DFT results

Compound; Symmetry; Case; Theory; Pourbaix decomposition energy at pH 7 and 1.23 V [eV atom⁻¹]; Dissolved plus gaseous atom fraction on an O- and H-free basis (pH = 7, E = 1.23 V) [%]; Volume ratio of oxygen-containing solid products to the parent phase at pH 7 and 1.23 V
NaBaGe; Cmcm; pH: 7; a Pourbaix diagram (r2SCAN, with tabulated energies of ions and oxides); 5.26; 100; 0.0
WSiO5; P4/n; pH: 7; a Pourbaix diagram (r2SCAN, with tabulated energies of ions and oxides); 0.08; 100; 0.0